{"formula": "vanadium (V)", "sg": "Fddd, no. 70", "measured": "V (Im-3m): volume = 13.88 Å³/atom (diffraction)", "xc": "DFT-r2SCAN", "volume per atom [Å³/atom]": 13.4}
{"formula": "Sc3S", "sg": "Cmcm, no. 63", "xc": "rMS-RPBEl", "DOS within ~0.2 eV of E_F [states/eV per atom]": 0.883}
{"formula": "PdIrBaO6", "sg": "P312, no. 149", "case": "-0.8% biaxial strain parallel to (0001)", "xc": "DFT-PBEsol", "net spin moment [μ_B/atom]": 0.30}
{"formula": "AgLaN", "sg": "P4/nmm, no. 129", "xc": "optPBE-vdW", "C33 [GPa]": 133.1, "C44 [GPa]": 42.13, "Hill-averaged Poisson ratio": 0.269, "longitudinal sound speed in the polycrystalline material [km s⁻¹]": 4.453, "transverse elastic wave velocity in the polycrystal [km s⁻¹]": 2.502, "θ_D from elastic constants [K]": 310.5}
{"formula": "InScK2O4", "sg": "P2/m, no. 10", "xc": "evGW0@r2SCAN", "computed band gap [eV]": 5.04}
{"formula": "ordered YSi0.25Ge0.75", "sg": "Cm, no. 8", "xc": "WC", "remark": "doubtful: it includes the strain energy of another functional's geometry", "ΔH_f [eV per atom]": -0.97}
{"formula": "AlBN2", "sg": "R3m", "case": "+2.25% shear strain between [1-100] and [0001]", "xc": "TASK", "computed minimum direct band gap [eV]": 5.048}
{"formula": "PdRuYLa", "sg": "F-43m, no. 216", "xc": "rVV10", "ΔH_f [eV per atom]": -0.52}